Simulation summary

crystal & symmetry & case & method & remark & result & experimental value \\
\hline
Tl$_2$PbSe$_3$ & No. 12 & - & PET-OMAD-S (machine-learned potential) & - & lowest Γ-point phonon frequency excluding acoustic modes (imaginary reported as negative) 24.19 cm-1 & - \\
niobium nitride & No. 225 & - & LDA & - & density of states within about 0.2 eV of the Fermi energy 0.477 states/eV per atom; mean carrier speed at the Fermi energy 8.477 10⁵ m/s & - \\
PtNiCu$_2$ & No. 8 & - & PBEsol & doubtful & spin polarization near E$_F$ -20.95 % & - \\
SrY$_2$Ta$_2$O$_9$ & No. 139 & at p = 4 GPa & SevenNet-0 (machine-learned potential) & - & volume 13.4 Å3/atom & - \\
BaPb$_2$Zr$_3$O$_9$ & No. 38 & - & HSE06@PBE & - & computed bandgap 4.51 eV & - \\
alpha-quartz SiO2 & P3121 & +2% biaxial strain in the (11-20) plane & HSE03 & - & computed direct band gap 7.368 eV & unstrained SiO2 (P42/mnm): optical gap = 8.75 eV (single crystal, 290 K, optical absorption threshold) \\
molybdenum & No. 229 & - & PBEsol & - & volume 15.3 Å3/atom & volume = 15.59 Å³/atom (diffraction) \\
WMoP₂Cl₂ & P6̄m2, hexagonal & - & r2SCAN & - & density of states within about 0.2 eV of the Fermi energy 0.665 states/eV per atom & - \\
HfTa3C4 & Pmmm & - & optB86b-vdW & doubtful: the k-mesh, or the interpolation on it, may be too coarse & electronic density of states at the Fermi level N(E$_F$) 0.344 states/eV per atom & - \\
indium monosulfide & No. 140 & - & PBE & - & lowest Γ-point phonon frequency excluding acoustic modes (imaginary reported as negative) -40.23 cm-1 & - \\
YSc2N3 & P21/m & - & PBEsol & - & enthalpy of formation -1.95 eV/atom & - \\
Hf$_2$S$_3$Se & No. 156 & - & GW (G0W0@LDA) & - & computed direct band gap 2.148 eV & - \\
GdLaNi$_4$ & No. 216 & - & PET-OMat-S (machine-learned potential) & - & volume 16.0 Å3/atom & - \\
silicon dicarbide & No. 164 & +0.5% (0001) biaxial strain & r2SCAN & - & volume 9.2 Å3/atom & - \\
Ti$_2$NbN$_3$ & No. 164 & - & revTPSS & doubtful: it includes the strain energy of another functional's geometry & enthalpy of formation -1.51 eV/atom & - \\
In$_3$GaP$_4$ & No. 215 & -1.2% (111) biaxial strain & SevenNet-l3i5 (machine-learned potential) & - & strain energy per atom 3.017 meV per atom; mean in-plane stress σ$_∥$ (positive = tensile) -1.622 GPa & - \\